| crystal | space group | system | method | remark | result | experimental value |
|---|---|---|---|---|---|---|
| Ti3Nb3Ir2 | Pmm2 | - | r²SCAN | - | a-axis lattice constant 5.075 Å; b-axis length 5.088 Å; c-axis lattice parameter 5.049 Å | - |
| Tl2PtCl6 | Fm-3m | (111) surface, 5.6 Å film | HSE06 | - | mean nearest-neighbour distance 2.528 Å; separation of the film's two opposite outermost atomic planes 2.664 Å; minimum nearest-neighbour distance 2.322 Å | - |
| AuSnSbTe3 | P21/m | (010) surface, 6.4 Å film | HISS | doubtful: it includes the strain energy of another functional's geometry | specific surface energy 0.2 J m⁻² | - |
| ordered Sn0.0625Ge0.375Si0.5625 | Pm | P substituting for Si (site 1 of 9), 1 of 18 replaced | LDA | - | energy of substitution 0.2 eV | - |
| Sc5ZrSb6 | C2/m | (010)-oriented surface, t_film = 6.1 Å | HSE06 | - | computed band gap Eg 0.0 eV | - |
| Cs2NiAs2 | C2/c | Se substituting for As, 1 of 12 replaced | HLE17 | - | net spin magnetisation per cell 1.002 Bohr magnetons; largest local spin magnetic moment μ_spin 0.333 Bohr magnetons | - |
| ordered In0.5Al0.5Cl3 | C2 | - | HSE06+D3 | - | average layer-to-layer distance 6.062 Å | - |
| HfZr2TiSi4O16 | P-4m2 | - | LAK | doubtful: it includes the strain energy of another functional's geometry | enthalpy of formation -3.4 eV/atom | - |
| gadolinium phosphide | - | (001)-oriented slab, about 8 Å thick, with yttrium in place of the outermost gadolinium | PBEsol | - | magnetization M 1.2 Bohr magnetons per atom | - |
| SrYPb6 | Fm-3m | Sn substituting for Pb, 1 of 24 replaced | r²SCAN | doubtful | D(E) averaged from about 0.4 eV below to about 0.4 eV above EF 0.425 states/eV per atom | - |
| CaRhN | P4/mmm | (110)-oriented surface, t_film = 5.0 Å | PBEsol | - | specific surface energy 0.8 J m⁻² | - |
| Ca4GeTe2S3 | C2 | - | TPSS | doubtful | average electron effective mass 0.47 m_0 | - |
| CdGeAsP | P1 | - | HSE06 | - | D(E) averaged from about 0.4 eV below to about 0.4 eV above EF 0.171 states/eV per atom | - |
| Hf2NbS3Te3 | P3m1 | Bi substituting for Te (site 2 of 3), 1 in 12 | HSE03 | - | D(E) averaged from about 0.4 eV below to about 0.4 eV above EF 0.391 states/eV per atom | - |
| Pb4SnSSe4 | R3m | (11-20)-oriented surface, t_film = 6.4 Å | TASK | - | CBM depth below vacuum 3.2 eV | - |
| V3W3N4 | P4mm | - | HSE06 | - | computed band gap Eg 0.0 eV | - |
| AuAl8 | I4/mmm | (001)-oriented surface, t_film = 4.0 Å | MGGAC | - | D(E) averaged from about 0.2 eV below to about 0.2 eV above EF 0.437 states/eV per atom | - |
| LiCd2ScTe4 | Fmm2 | - | PBEsol | doubtful: a label or description may not fit the structure that was computed | a-axis lattice constant 9.146 Å; b-axis length 9.149 Å | - |
| MgHg2Zn2Te5 | I-4m2 | - | HSEsol | - | computed band gap Eg 1.0 eV | - |
| In2Al4P5As | P3m1 | neutral Al vacancy (site 3 of 4), supercell of 48 atoms | HSE06 | doubtful: the moment doesn't fit the electron count, so bands are partly filled on this k-mesh | computed largest gap near EF 0.634 eV; computed electronic gap between occupied and empty levels 0.000 eV; net spin magnetisation per cell 2 Bohr magnetons; largest local spin magnetic moment μ_spin 0.327 Bohr magnetons | - |
| YbAl3 | - | (311) film, about 8 Å thick, with Pb for the outermost Al | PBEsol | - | work function φ 3.7 eV | - |
| kagome metal potassium vanadium antimonide | - | Bi substituting for Sb (6-fold site), 1 of 15 replaced | rVV10 | - | D(E) averaged from about 0.4 eV below to about 0.4 eV above EF 0.635 states/eV per atom | - |
| Sc2HfIr2 | P-3m1 | - | PET-OMAD-S (machine-learned potential) | without LO-TO splitting | maximum zone-center phonon frequency (no LO-TO splitting) 252 cm^-1 | - |
| BaVAs2O8 | C2/m | (100)-oriented surface, t_film = 12.3 Å | HSE12s | - | magnetization M 0.0 Bohr magnetons per atom | - |
| Ta2MnFe | P4/mmm | - | MACE-MPA-0 (machine-learned potential) | - | volume 14 A^3/atom | - |
| Gd2CoAl4Ge2 | I4/mmm | (100)-oriented surface, t_film = 4.1 Å | HSE12s | doubtful: it includes the strain energy of another functional's geometry | specific surface energy 1.2 J m⁻² | - |
| CaZnGe | P63/mmc | Cu substituting for Zn, 1 of 8 replaced | r²SCAN | - | D(E) averaged from about 0.4 eV below to about 0.4 eV above EF 0.186 states/eV per atom | - |
| Sn2Nb2O7 | C2/m | - | GW (G0W0 from HSE06) | - | computed largest gap near EF 3.694 eV; computed electronic gap between occupied and empty levels 3.694 eV | Sn2Nb2O7 (Fd-3m): band gap = 2.3 eV (powder, diffuse reflectance absorption edge) |
| Ag2MnF5 | C2/c | Mg substituting for Ag, 1 of 8 replaced | PBEsol | doubtful: it relaxed to a cell whose proportions differ from the given one's by over 8% | computed largest gap near EF 0.773 eV; computed electronic gap between occupied and empty levels 0.164 eV | - |
| CsCl-type ruthenium monosilicide | - | Ti substituting for Si, 1 of 16 replaced | PBEsol | - | energy of substitution -0.6 eV | - |
| SnPb3O8 | Pm | - | SCAN | doubtful: it includes the strain energy of another functional's geometry | formation energy referenced to the Pnma phases of PbO2 and SnO2 12.24 meV/atom | - |
| aluminum | I4/mmm | substitutional Au atom, 1 of 36 replaced | rev-vdW-DF2 | doubtful: it includes the strain energy of another functional's geometry | energy of substitution -0.6 eV | - |